{"formula": "Rb2NaScBr6", "sg": "#87", "case": "neutral hydrogen at an interstitial site (H_{i}), 30 atoms per supercell", "xc": "GAM", "remark": "doubtful: differences from other cells or methods may come from unequal k-meshes, smearings or other settings", "largest on-site spin moment [Bohr magnetons]": 0.336}
{"formula": "Sc2V2O7", "sg": "C2/m", "case": "(010) surface, 13.3 Å film", "xc": "HSE06", "largest on-site spin moment [Bohr magnetons]": 0.826}
{"formula": "Ba2CrF6", "sg": "#64", "xc": "r2SCAN0", "largest on-site spin moment [Bohr magnetons]": 3.771}
{"formula": "Cs2IrOCl5", "sg": "Cmcm", "case": "(001) surface, 12.9 Å film", "xc": "PBEsol", "largest on-site spin moment [Bohr magnetons]": 0.786}
{"formula": "Cs2RbMnO4", "sg": "Imm2", "case": "(100) surface, 15.7 Å film", "xc": "HISS", "largest on-site spin moment [Bohr magnetons]": 1.710}
{"formula": "VSiO3", "sg": "#15", "case": "(001) surface plane, t_film = 9.9 Å", "xc": "optPBE-vdW", "remark": "not the ground state", "largest on-site spin moment [Bohr magnetons]": 2.559}
{"formula": "ZnCdMnNbO6", "sg": "#1", "xc": "TM", "largest on-site spin moment [Bohr magnetons]": 3.582}
{"formula": "RbRuF6", "sg": "#166", "xc": "HSE06", "largest on-site spin moment [Bohr magnetons]": 1.897}
{"formula": "BaTiNiP2", "sg": "#119", "case": "aluminum replacing nickel (Al_{Ni}), 1 in every 5 substituted", "xc": "r2SCAN", "largest on-site spin moment [Bohr magnetons]": 0.160}
{"formula": "CoCrO4", "sg": "#63", "case": "(110) surface plane, t_film = 8.9 Å", "xc": "HSE12s", "largest on-site spin moment [Bohr magnetons]": 2.728}
{"formula": "BaTb2PdO5", "sg": "#127", "xc": "PBEsol", "largest on-site spin moment [Bohr magnetons]": 5.797}
{"formula": "MgV2Cl6", "sg": "C2/m", "case": "sheet, 1 layer", "xc": "SCAN+rVV10", "remark": "not the ground state", "largest on-site spin moment [Bohr magnetons]": 2.658}
{"formula": "CsSnGaF6", "sg": "P1", "case": "neutral F vacancy (site 1 of 6), 27-atom cell", "xc": "PBEsol", "remark": "doubtful: differences from other cells or methods may come from unequal k-meshes, smearings or other settings", "largest on-site spin moment [Bohr magnetons]": 0.101}
{"formula": "VBiO3", "sg": "#62", "case": "(100) surface plane, t_film = 5.6 Å", "xc": "r2SCAN", "largest on-site spin moment [Bohr magnetons]": 1.177}
{"formula": "Rb2ReI6", "sg": "#225", "xc": "HSE12", "remark": "not the ground state", "largest on-site spin moment [Bohr magnetons]": 2.474}
{"formula": "Ba2SrLaRuZnO8", "sg": "#38", "xc": "r2SCAN", "largest on-site spin moment [Bohr magnetons]": 1.998}
{"formula": "perovskite KUO3", "xc": "HSE06", "largest on-site spin moment [Bohr magnetons]": 1.067, "experiment": "ordered moment 0.2 μB (for U, roughly, at a low temperature, by neutron diffraction, on a powder)"}
{"formula": "Cs2LiCrBr6", "sg": "#164", "case": "(11-20) surface plane, t_film = 11.2 Å", "xc": "r2SCAN", "largest on-site spin moment [Bohr magnetons]": 3.038}
{"formula": "MgCd2ZnSe4", "sg": "#156", "case": "bismuth replacing selenium (Bi_{Se}) (next to 3 Mg and 1 Zn), 1 in every 16 substituted", "xc": "HLE17", "largest on-site spin moment [Bohr magnetons]": 0.395}
{"formula": "lanarkite-type Pb2MoO5", "case": "fluorine replacing oxygen (F_{O}) (site 3 of 4), 1 in every 20 substituted", "xc": "PBE0-1/3", "remark": "doubtful: differences from other cells or methods may come from unequal k-meshes, smearings or other settings", "largest on-site spin moment [Bohr magnetons]": 0.458}
{"formula": "MnFe3PdNi", "sg": "#6", "xc": "LDA", "remark": "doubtful: a reported test of magnetic order or of stability may not show what is said of it", "largest on-site spin moment [Bohr magnetons]": 3.009}
{"formula": "beta-Ni2P2O7", "xc": "r2SCAN+rVV10", "remark": "not the ground state", "largest on-site spin moment [Bohr magnetons]": 1.738}
{"formula": "VInF3", "sg": "C2/m", "xc": "HSE06", "largest on-site spin moment [Bohr magnetons]": 1.988}
{"formula": "CrRu5Al4", "sg": "#123", "case": "(110) surface plane, t_film = 6.3 Å", "xc": "PBEsol", "largest on-site spin moment [Bohr magnetons]": 0.000, "spin polarization around the Fermi energy [%]": 20.43}
{"formula": "thortveitite-type Mn2V2O7", "xc": "PBEsol", "largest on-site spin moment [Bohr magnetons]": 3.872, "experiment": "Mn2V2O7 (alpha, triclinic, P-1): ordered moment 5.19 μB (single crystal, for Mn, 4 K, single-crystal neutron diffraction refinement)"}
{"formula": "Li2MnSiO4", "sg": "#31", "xc": "r2SCAN+rVV10", "largest on-site spin moment [Bohr magnetons]": 4.215}
{"formula": "YH6Cu3O6Cl3", "sg": "#164", "case": "selenium replacing chlorine (Se_{Cl}) (14-fold site), 1 in every 6 substituted", "xc": "r2SCAN", "remark": "not the ground state", "largest on-site spin moment [Bohr magnetons]": 0.705}
{"formula": "Ba2HfOS3", "sg": "#71", "case": "phosphorus replacing sulfur (P_{S}) (next to 1 Hf), 1 in every 15 substituted", "xc": "r2SCAN", "remark": "doubtful", "largest on-site spin moment [Bohr magnetons]": 0.553}
{"formula": "K2PuCl6", "sg": "C2/m", "xc": "HISS", "largest on-site spin moment [Bohr magnetons]": 3.889}
{"formula": "Nb4CrN5", "sg": "#87", "case": "(100) surface plane, t_film = 10.3 Å", "xc": "r2SCAN", "remark": "doubtful: the result may have an error that comes from the set-up or the analysis", "largest on-site spin moment [Bohr magnetons]": 2.982}
{"formula": "Na3HoCl6", "sg": "#14", "xc": "MS-B86bl", "largest on-site spin moment [Bohr magnetons]": 3.890}
{"formula": "BaLu2O4", "sg": "I41/amd", "case": "P substituting for O, 1 in 16", "xc": "HSE06", "remark": "doubtful: two programs disagree under PBEsol", "largest on-site spin moment [Bohr magnetons]": 0.592}